First-principles data

[r²SCAN] SrTiO3 (strontium titanium trioxide) (Amm2), biaxial ε_∥ = -2%, (010) plane (remark: doubtful): calculated direct gap E_g,dir = 2.507 eV; vs experimental value: unstrained SrTiO3 (perovskite, Pm-3m): smallest direct gap 3.75 eV (ellipsometry)